- L12 PtFe3: DFT-r2SCAN lattice constant a 3.745 Å [expt.: a = 3.87 Å (diffraction)]
- YCu2 (Imma): rVV10 bulk modulus 80 GPa
- Tl3VS4 (I-43m): AM05 theoretical least direct gap 1.94 eV [expt.: band gap = 1.76 eV (cubic, photoconductivity)]
- half-Heusler SnIrMn: DFT-r2SCAN lattice constant a 6.136 Å [expt.: a = 6.182 Å (diffraction)]
- EuCdGeS4 (Ama2): HSE06+D3 energy of formation -1.15 eV per atom
- pyrite-type MnSe2: r2SCAN+D3 (remark: D3 may have made this false) energy of formation -0.68 eV per atom [expt.: formation enthalpy = -180.5 kJ/mol (single crystal, 298.15 K, recalculated from 630-760 K with estimated heat capacity, emf)]
- CeTl2P2S7 (#14): r2SCAN0 volume 26.4 Å³ per atom [expt.: volume = 25.06 Å³/atom (175 K, diffraction)]
- CuCrO2 (R-3m): r2SCANh energy of formation -1.83 eV per atom [expt.: formation enthalpy = -670.8 kJ/mol (delafossite 3R, powder, 298 K, third-law analysis of literature emf data with measured heat capacity)]
- Ga3SmK3B12S12I (#182), with r2SCAN cell and atomic positions: PBE0 (remark: 4f levels left out) theoretical least direct gap 4.17 eV [expt.: optical gap = 2.35 eV (diffuse reflectance)]
- CrSmO3 (#62): r2SCANh (remark: 4f moments left out) spin moment of Cr 2.38 μB
- B2 IrAl (Pm-3m): r2SCAN+D3 lattice constant a 2.980 Å [expt.: a = 2.977 Å (B2)]
- Li2SiO3 (#36): vdW-DF-cx theoretical band gap 5.24 eV
- pyrophanite (TiMnO3): B3LYP theoretical least direct gap 3.91 eV
- ZnAs (Pbca), on the r2SCAN structure: evGW0 theoretical least direct gap 1.38 eV
- rhombohedral B4C (#166): revTPSS lattice constant a 5.622 Å, lattice constant c 12.070 Å [expt.: a = 5.6, c = 12.07 Å]
- c-In2O3, at the r2SCAN+D4 geometry: DFT-r2SCAN electronic permittivity 4.30 [expt.: electronic permittivity = 4.08 (single crystal)]
- PbB4O7 (Pmn21): HSE06, corrected for spin-orbit coupling energy of formation -2.30 eV per atom [expt.: formation enthalpy = -2858 kJ/mol (298 K)]
- siderite (FeCO3) (#167): BLYP lattice constant a 4.763 Å, lattice constant c 15.744 Å [expt.: a = 4.686, c = 15.383 Å (diffraction)]
- MoPt2-type Pt2V: LAK lattice constant a 2.772 Å, lattice constant b 3.860 Å, lattice constant c 8.505 Å [expt.: a = 2.73, b = 3.8, c = 8.323 Å (diffraction, on the paper's own axes)]
- KB3O5 (#14): MACE-MPA-0 (a learned potential that was trained on PBE), at its own relaxed structure and not DFT's energy of formation -2.38 eV per atom [expt.: K2B6O10 (phase not stated): formation enthalpy = -1107.4 kcal/mol, or -2.6679 eV/atom (polycrystal, 298 K, solution calorimetry)]
- rock-salt LiBr: PBE+D3 static permittivity 12.1 [expt.: static permittivity = 13.25]
- CuSr2O2Br2 (#139): DFT-HSE06 lattice constant a 3.974 Å, lattice constant c 18.918 Å [expt.: a = 3.991, c = 17.136 Å (diffraction)]
- cubic SnMg2: DFT-r2SCAN bulk modulus 46 GPa [expt.: bulk modulus = 41.3 GPa (single crystal, from measured single-crystal elastic constants)]
- Nb2Tl4S11 (#2): revPBE+D3 (remark: D3 may have made this false; it relaxed far from the starting structure) lattice constant a 8.550 Å, lattice constant b 8.727 Å, lattice constant c 13.554 Å, cell angle α 69.77 degrees, cell angle β 87.26 degrees, cell angle γ 85.18 degrees
- YbCl2 (#61): BEEF-vdW, with its ensemble's spread energy of formation -2.43 eV per atom [expt.: formation enthalpy = -191.1 kcal/mol (298 K)]
- Ni2SiO4 (Fd-3m): r2SCAN+rVV10 energy of formation -2.01 eV per atom [expt.: formation enthalpy = -1390 kJ/mol, or -2.058 eV/atom (powder, 298.15 K)]
- NiMn (#123): LAK energy of formation -0.37 eV per atom
- Pb2NbO8Se2Cl (#4), with r2SCAN cell and atomic positions: QSGW with the vertex theoretical band gap 4.66 eV [expt.: Pb2NbO8Se2Cl (monoclinic): band gap = 3.67 eV]
- hP12-WB2 (#194): PBE+D3 isotropic shear modulus 237 GPa, isotropic Young's modulus 576 GPa, isotropic Poisson's ratio 0.216, elastic constant C11 620 GPa, elastic constant C12 153 GPa, elastic constant C13 199 GPa
- Cu (Fm-3m): DFT-r2SCAN volume 11.4 Å³ per atom [expt.: volume = 11.81 Å³/atom (diffraction)]
- P2Se5 (#14), r2SCAN+rVV10 optimized structure: CAM-B3LYP theoretical band gap 4.79 eV
- NaH (#225): MS2 volume 13.6 Å³ per atom [expt.: volume = 14.53 Å³/atom (diffraction)]